BaBeSi2Te6 (P1, #1) (element: Ba) was studied in PBEsol, harmonic, where its lowest non-acoustic phonon frequency at Γ using the PBEsol functional (negative values denote imaginary modes) equals 40 cm^-1, its PBEsol wavenumber of the highest mode at q = 0 with no LO-TO correction equals 458 cm^-1, its lowest phonon frequency at cell-doubling q-points (PBEsol, negative if imaginary) equals 21 cm^-1, its most negative imaginary-mode wavenumber calculated with the PBEsol functional (0 if none) equals 0 cm^-1, its maximum lattice vibrational frequency at the PBEsol level equals 466 cm^-1 and its ⟨ωph⟩ from PBEsol equals 167 cm^-1.

tetragonal AISe was studied in r2SCAN, where its ΔE for Se(s) release equals 0.78 eV/atom and its first-stage gravimetric selenium release capacity equals 20.7 %.

MgTlBi (Pnma, #62) was studied in r2SCAN+rVV10, where its crystallographic density Dx equals 8.11 g/cm3, its formation energy with respect to competing phases equals -13 meV atom⁻¹ and its energy of cohesion equals 2.44 eV/atom.

BaFe2P2 (I4/mmm, #139) was studied in r2SCAN, where its mean atomic volume equals 19.3 Å³ per atom. Experimentally, BaFe2P2 (I4/mmm) has a volume of 18.35 Å³/atom (diffraction).